DFT results

yttrium heptatantalate [P-6c2], point defect F_i by the study of a defect (r²SCAN, against HSE06's band edges) => defect's formation energy in mid-gap, under the growth that favours it 1.55 eV, interstitial's formation energy in mid-gap, from its element -1.41 eV
Sn1 Te5 [C2] by r²SCAN => volume 33.2 Å³/atom
Ca1 Cr1 O6 Te1(0001) slab [P312] by r²SCAN+rVV10 => semilocal ionisation energy 4.43 eV, semilocal electron affinity 3.59 eV
Ba1 Ga3 Zn1 [I4mm] by r²SCAN => net moment 0.00 μB/atom
AlB2-type MnB2 [P6/mmm] by r²SCAN => bulk modulus 196 GPa; vs experimental value: bulk modulus 169.9 GPa (powder, X-ray diffraction in a diamond anvil cell)
Ga2 Ge1 Mg1 N4 [I-42m], point defect Au_i by r²SCAN, against HSE06's band edges => defect's deepest level, from the nearer band edge 0.65 eV
C3 Ta2 V1 [C2/m] by r²SCAN => volume 10.5 Å³/atom
Ag6 Si2 Y1 [P4/mmm] by r²SCAN => shear modulus 36 GPa, Young's modulus 96 GPa
In2SeS2 [P61] by HSE06 => net moment 0.00 μB/atom
Cu1 In1 Mg2 Se4 [Cm] by r²SCAN (remark: no self-trapped carrier was found) => hole self-trapping energy 0.00 eV
Pd3 Rb2 Se4 [Fddd] by r²SCAN => volume 27.4 Å³/atom
Ba15CdZr12Ti4O48 [Cm] by r²SCANh => calculated band gap with spin-orbit coupling 4.04 eV, density 6.16 g/cm³, energy above competing phases 25 meV/atom
RbScO2 [R-3m], start: HSE06 by GW (G0W0@HSE06) => calculated band gap 6.23 eV
sphalerite zinc selenide(100) slab by r²SCAN => surface energy 0.59 J/m2; vs experimental value: ZnSe (F-43m): surface energy 0.6 J/m² ((110) face, fracture energy, fracture experiments)
Ni3 Rh1 Si4 [Pm] by r²SCAN => spin polarisation of the current, negative for the minority spin 0.00 %, lowest plasma frequency of any direction 2.97 eV, highest plasma frequency of any direction 4.76 eV, resistivity times mean free path 16.9 10⁻¹⁶ Ω m², resistivity times mean free path, along the best axis 13.0 10⁻¹⁶ Ω m², resistivity times mean free path, along the worst axis 32.6 10⁻¹⁶ Ω m²
Bi1 Sb1 Te3 [R3m], point defect C_i by r²SCAN+rVV10, against HSE06's band edges => defect's donor level, below the conduction-band bottom 0.40 eV, defect's deepest level, from the nearer band edge 0.24 eV